| formula | symmetry | case | theory | average volume per atom [Å³ per atom] | expt. |
|---|---|---|---|---|---|
| gallium aluminum nitride (GaAlN2) | P4/nmm | at 2 GPa | PET-OMat-S (machine-learned potential) | 9.0 | - |
| indium aluminum gallium sulfide (In2AlGaS4) | C2 | - | DFT-LDA | 23.5 | - |
| magnesium lanthanum mercury phosphide (Mg2LaHgP3) | P63/mmc | -1.2% uniaxial strain along [11-20] | DFT-LDA | 23.2 | - |
| intermetallic SrAgBi | I41md | at 2 GPa | r2SCAN meta-GGA | 30.2 | SrAgBi (P63/mmc) at ambient pressure: volume = 29.10 Å³/atom (diffraction) |